Calculated properties

Within r²SCAN+rVV10, Al2VTe4 [P-3m1] is found to have a maximum atomic magnetic moment μ_max of 2.56 μB, a J_s of 0.00 T and an energy by which FM order is favored over the best competing order of -6 meV per magnetic atom.
Within r²SCAN, MnRhBe2 [Fm-3m, no. 225] is found to have a maximum atomic magnetic moment μ_max of 3.31 μB, a J_s of 0.92 T, a magnitude of the spin polarization at the Fermi level of 48 % and an energy by which FM order is favored over the best competing order of 49 meV per magnetic atom.
GdCr2Ge2C [P4/mmm, no. 123] was studied in r²SCAN, where its maximum atomic magnetic moment μ_max equals 7.02 μB, its J_s equals 0.00 T, its magnitude of the spin polarization at the Fermi level equals 0.00 % and its energy by which FM order is favored over the best competing order equals -7 meV per magnetic atom.
Within r²SCAN, Ti4VN4 [I4/m, no. 87] is found to have a maximum atomic magnetic moment μ_max of 1.22 μB, a J_s of 0.17 T, a magnitude of the spin polarization at the Fermi level of 36 % and an energy by which FM order is favored over the best competing order of 31 meV per magnetic atom.
Within r²SCAN+U, K3FeO4 [Pnma, no. 62] (remark: the magnetic order is undecided) is found to have a maximum atomic magnetic moment μ_max of 2.29 μB, a J_s of 0.26 T and an energy by which FM order is favored over the best competing order of 1 meV per magnetic atom.
As measured, KCo2Se2 (I4/mmm) has an ordered moment of 0.72 μB (single crystal, for Co, SQUID-VSM magnetisation). Within GGA-PBEsol, KCo2Se2 [I4/mmm] is found to have a maximum atomic magnetic moment μ_max of 0.81 μB, a J_s of 0.23 T, a magnitude of the spin polarization at the Fermi level of 33 % and an energy by which FM order is favored over the best competing order of 6 meV per magnetic atom.
Sc6SbSe4 [Cmcm, no. 63] was studied in r²SCAN (remark: the magnetic order is undecided), where its maximum atomic magnetic moment μ_max equals 0.17 μB, its J_s equals 0.00 T, its magnitude of the spin polarization at the Fermi level equals 0.00 % and its energy by which FM order is favored over the best competing order equals -2 meV per magnetic atom.
Fe5Ga2B2 [Cmce, no. 64] was studied in r²SCAN, where its maximum atomic magnetic moment μ_max equals 2.54 μB, its J_s equals 0.00 T, its magnitude of the spin polarization at the Fermi level equals 0.00 % and its energy by which FM order is favored over the best competing order equals -5 meV per magnetic atom.
Within r²SCAN, MnSc2Se2S2 [Imma, no. 74] is found to have a maximum atomic magnetic moment μ_max of 4.22 μB, a J_s of 0.00 T and an energy by which FM order is favored over the best competing order of -6 meV per magnetic atom.
Within r²SCAN, Ti5Pb3 [Cmcm, no. 63] is found to have a maximum atomic magnetic moment μ_max of 0.76 μB, a J_s of 0.00 T, a magnitude of the spin polarization at the Fermi level of 0.00 % and an energy by which FM order is favored over the best competing order of -28 meV per magnetic atom.
Within r²SCAN, CaFe2Si2 [I4/mmm, no. 139] is found to have a maximum atomic magnetic moment μ_max of 2.35 μB, a J_s of 0.00 T, a magnitude of the spin polarization at the Fermi level of 0.00 % and an energy by which FM order is favored over the best competing order of -7 meV per magnetic atom.
GdNi2P2 [I4/mmm, no. 139] was studied in r²SCAN, where its maximum atomic magnetic moment μ_max equals 7.03 μB, its J_s equals 0.00 T, its magnitude of the spin polarization at the Fermi level equals 0.00 % and its energy by which FM order is favored over the best competing order equals -5 meV per magnetic atom.
adamite-type Co2(PO4)(OH) was studied in r²SCAN+U+rVV10, where its maximum atomic magnetic moment μ_max equals 2.60 μB, its J_s equals 0.00 T and its energy by which FM order is favored over the best competing order equals -15 meV per magnetic atom.
Experiment gives FeRh6B3 (alloy, P63mc) a saturation moment per atom of 0.36 μB (magnetisation measurement). FeRh6B3 [Cm, no. 8] was studied in r²SCAN, where its maximum atomic magnetic moment μ_max equals 3.08 μB, its J_s equals 0.50 T, its magnitude of the spin polarization at the Fermi level equals 28 % and its energy by which FM order is favored over the best competing order equals 36.7 meV per magnetic atom.
Fe7Ti5O18 [P1] was studied in r²SCAN+U, where its maximum atomic magnetic moment μ_max equals 3.94 μB, its J_s equals 0.74 T and its energy by which FM order is favored over the best competing order equals -43 meV per magnetic atom.
Within r²SCAN, MnPt2 [I4_1/amd, no. 141] is found to have a maximum atomic magnetic moment μ_max of 4.06 μB, a J_s of 0.00 T, a magnitude of the spin polarization at the Fermi level of 0.00 % and an energy by which FM order is favored over the best competing order of -94 meV per magnetic atom.
CrTa2S6 [C2/m, no. 12] was studied in r²SCAN (remark: the magnetic order is undecided), where its maximum atomic magnetic moment μ_max equals 2.56 μB, its J_s equals 0.16 T, its magnitude of the spin polarization at the Fermi level equals 45 % and its energy by which FM order is favored over the best competing order equals 1 meV per magnetic atom.
Within r²SCAN, FeTa4S8 [P6_3/mmc, no. 194] is found to have a maximum atomic magnetic moment μ_max of 3.22 μB, a J_s of 0.16 T, a magnitude of the spin polarization at the Fermi level of 7 % and an energy by which FM order is favored over the best competing order of 16 meV per magnetic atom.
Within r²SCAN+rVV10, CaIrF6 [R-3, no. 148] (remark: the magnetic order is undecided) is found to have a maximum atomic magnetic moment μ_max of 0.52 μB, a J_s of 0.10 T and an energy by which FM order is favored over the best competing order of 0.0 meV per magnetic atom.
Within r²SCAN, HfMn4Ni15 [P4/mmm, no. 123] (remark: the magnetic order is undecided) is found to have a maximum atomic magnetic moment μ_max of 3.61 μB, a J_s of 1.13 T, a magnitude of the spin polarization at the Fermi level of 38 % and an energy by which FM order is favored over the best competing order of 3 meV per magnetic atom.